First-principles data

Compound & Space group & System & Functional & Remark & Volume [Å³ per atom] & measured \\
\hline
V$_4$InAlC$_2$ (vanadium indium aluminum carbide) & P$\bar{6}$m2 & - & PET-OMat-S (machine-learned potential) & - & 12.8 & - \\
Ba$_4$AsS$_3$ & Pm$\bar{3}$m & biaxially strained by +3.6% in the (111) plane & GGA-PBEsol & - & 33.6 & - \\
Cu$_4$In$_3$Sn$_3$Sb$_2$ (copper indium tin antimonide) & R3m & - & r2SCAN meta-GGA & - & 21.9 & - \\
Ga$_6$Se$_3$S$_2$ & R$\bar{3}$m & - & GGA-PBEsol & - & 19.3 & - \\
Sr$_2$GaP$_2$O$_8$F$_2$ & P2$_1$/c & biaxially strained by +0.75% in the (001) plane & r2SCAN+D3(BJ)-ATM & - & 12.8 & - \\
C$_6$H$_{16}$ClN & P31c & under an applied pressure of 1 GPa & rVV10 & - & 7.8 & C6H16ClN (P31c) at ambient pressure: volume 8.60 Å³/atom (120 K, diffraction) \\
YNi2Ge2 & I4/mmm & - & r2SCAN+rVV10 & - & 15.7 & - \\
CaCuO$_2$ (calcium copper oxide) & Cmmm & biaxially strained by +1.5% in the (010) plane & r2SCAN+D3(BJ) & - & 11.8 & - \\
Zr$_4$MoC$_4$ (zirconium molybdenum carbide) & I4/m & - & r2SCAN meta-GGA & - & 13.7 & - \\
Li$_2$In$_2$Te$_3$S & C2 & - & PET-OMAD-S (machine-learned potential) & - & 29.5 & - \\
NbRu$_3$O$_8$ (niobium ruthenium oxide) & C2/m & under an applied pressure of 20 GPa & BEEF-vdW & - & 10.3 & - \\
C$_{10}$H$_8$Cl$_2$AgI$_2$N$_2$ & P$\bar{1}$ & - & HSE06+D3(BJ) & - & 13.5 & - \\
Sr$_2$ZrPbO$_6$ (strontium zirconium lead oxide) & P2$_1$/c & - & r2SCAN meta-GGA & - & 14.3 & - \\
Pt$_4$Ag$_2$Se$_3$S$_3$ & P3m1 & - & r2SCAN meta-GGA & - & 19.7 & - \\
ethylene glycol (C$_2$H$_6$O$_2$) & - & - & rVV10 & - & 7.7 & - \\
FeWP$_2$ (iron tungsten phosphide) & P$\bar{6}$m2 & - & MACE-MPA-0 (machine-learned potential) & - & 12.9 & - \\
Ba2CaNbO6 & C2/m & - & r2SCAN meta-GGA & - & 15.4 & - \\
Ba$_2$MnMoO$_6$ (barium manganese molybdenum oxide) & P4/mmm & - & HSE06 hybrid DFT & - & 13.4 & Ba2MnMoO6 (Fm-3m): volume 13.69 Å³/atom (diffraction) \\
ScTiCu$_2$Si$_2$ (scandium titanium copper silicide) & P2$_1$/m & - & r2SCAN meta-GGA & - & 14.6 & - \\
Pd$_3$Se$_4$ (palladium selenide) & Fd$\bar{3}$m & - & r2SCAN meta-GGA & - & 21.0 & - \\
Ta$_4$Rh$_5$P$_5$ (tantalum rhodium phosphide) & I$\bar{4}$ & under an applied pressure of 4 GPa & HSE06 hybrid DFT & - & 16.7 & - \\
HgIn$_2$PbI$_3$Cl & P1 & Cm-type order, 37% pairs of dissimilar atoms & MACE-MPA-0 (machine-learned potential) & - & 40.8 & - \\
Li3CoC4 & Immm & - & GGA-PBEsol & doubtful: two programs disagree under PBEsol & 9.8 & - \\
rhombohedral Li₂InAsI₆ & No. 148 & - & MACE-MPA-0 (machine-learned potential) & - & 38.4 & - \\
La$_4$Y$_2$Ge$_3$Se$_3$ & Cm & - & PET-OMAD-S (machine-learned potential) & - & 27.4 & - \\
Co$_2$Pt intermetallic & P$\bar{3}$m1 & - & MACE-MPA-0 (machine-learned potential) & - & 13.0 & - \\
HfTiTe$_4$ (hafnium titanium telluride) & C2/m & - & BEEF-vdW & - & 30.5 & - \\
Co$_4$MgIn$_3$ intermetallic & P4/mmm & - & r2SCAN+rVV10 & - & 14.2 & - \\
Ti3Cu4 & I4/mmm & +1.2% biaxial strain in the (001) plane & GGA-PBEsol & - & 13.6 & unstrained Ti3Cu4 (I4/mmm): volume 13.86 Å³/atom (diffraction) \\
Sr2LuInTe4 & P2/m & at 2 GPa & PET-MAD-S 1.6 (machine-learned potential) & - & 32.7 & - \\
NbW$_4$Cr$_5$ intermetallic & P4/mmm & - & r2SCAN+rVV10 & - & 13.7 & - \\
Zn$_3$Se$_2$Te & I$\bar{4}$m2 & +3% uniaxial deformation along [100] & Stillinger-Weber (force field) & - & 25.0 & - \\